Computed values

DFT (PBEsol) run on ZrSiC2 (space group P3m1), at 7.5 GPa finished: computed band gap = 0.75 eV
r2SCAN meta-GGA run on HfGe2TiO8 (space group Cmmm) finished: volume = 10.4 Å³ per atom
HSE06 hybrid DFT run on ZrMoNiSi3 (space group Amm2) finished: elastic Debye temperature = 487.2 K
HSE06 hybrid DFT run on InSb3P2As2 (space group Cm), in the InGa3P2As2 lattice finished: computed band gap = 0.00 eV
r2SCAN+rVV10 run on SrPb2O2I2 (space group C2/m), under biaxial strain of +2% in the (001) plane finished: longest distance from I to its first shell of neighbours = 3.247 Å, strain normal to the (001) plane = -1.774 %
r2SCAN meta-GGA run on MgCN2 (space group Pnma), P = 3 GPa finished: computed band gap = 4.90 eV
vdW-DF-cx run on LaRuSi (space group P4/nmm) finished: volume = 21.0 Å³ per atom [experiment: volume 20.92 Å³/atom (diffraction)]
GFN1-xTB (tight binding) run on cubic BP, +2% axial strain in the [110] direction finished: computed band gap = 1.91 eV [experiment: unstrained BP (zinc blende, F-43m): band gap 2.0 eV]
PBEsol+DMFT run on Ti2Cr3Mo (space group R-3m) finished: largest lasting moment of a d shell in the paramagnet = 0.152 μB, largest instantaneous moment of a d shell = 2.008 μB, mass enhancement of the quasiparticles = 1.229
r2SCAN+rVV10 run on SnPb3Te4 (space group Pm-3m) (remark: doubtful: it includes the strain energy of another functional's geometry) finished: energy of formation = -0.44 eV per atom
DFT (PBEsol) run on Ta2TiMo3 (space group P4/mmm) (remark: without LO-TO splitting) finished: top optical phonon = 273 cm⁻¹
HSE06 hybrid DFT run on Al2B3N4As (space group Imm2) finished: computed smallest direct gap = 1.366 eV
DFT (PBEsol) run on Mg3TaRh4 (space group R-3m) finished: lowest optical phonon at the zone centre (negative if imaginary) = 111.1 cm⁻¹, resistivity from phonons at 300 K (in the basal plane) = 8.853 μΩ cm, resistivity from phonons at 300 K (along c) = 11.80 μΩ cm, electron-phonon coupling constant λ = 0.117, electrons' mean free path at 300 K = 21.52 nm
HSE06 hybrid DFT run on Sr6SSe3Te2 (space group C2/m) finished: computed band gap = 2.68 eV
HSE06 hybrid DFT run on VReSb4 (space group Cm) finished: computed band gap = 0.00 eV
r2SCAN meta-GGA run on TaMo3Au2 (space group Amm2) finished: mean distance from Mo to its 12 nearest neighbours = 2.892 Å
HSE06 hybrid DFT run on AlCoRhNi (space group Pmmm) (remark: doubtful: the cell and its end members may not have kept one structure) finished: energy of mixing from AlCo2Ni and AlRh2Ni in the P4/mmm structure = -118.1 meV/atom
r2SCAN meta-GGA run on Hf3Si2 (space group P4/mbm), -3% biaxial (110) strain at constant perpendicular cell length finished: mean distance to the nearest neighbour = 2.566 Å, shortest distance from Hf to its first shell of neighbours = 2.635 Å, longest distance from Hf to its first shell of neighbours = 2.757 Å
HSE06+D3(BJ) run on CuSCO3F3 (space group R-3) finished: mean electron mass = 1.05 electron masses
r2SCANh run on HgZn2Te3 (space group C2) finished: computed smallest direct gap = 1.539 eV
DFT (PBEsol) run on Pb2CdS2Se (space group P3m1) finished: elastic constant C13 = 50.51 GPa, elastic constant C33 = 89.26 GPa, elastic constant C44 = 32.05 GPa, Poisson's ratio (Hill average) = 0.326, longitudinal speed of sound in a polycrystal = 3.594 km/s, transverse speed of sound in a polycrystal = 1.826 km/s
r2SCAN+D3(BJ) run on SrAl2 (space group Imma) finished: volume = 24.6 Å³ per atom
DFT-LDA run on TiPt6Pd (space group P4/mmm), -1% biaxial strain in the (001) plane finished: density of states within about 0.2 eV of the Fermi level = 0.924 states/eV per atom
rSCAN run on LiAg (space group Fd-3m) (remark: doubtful: it includes the strain energy of another functional's geometry) finished: energy of formation = -0.12 eV per atom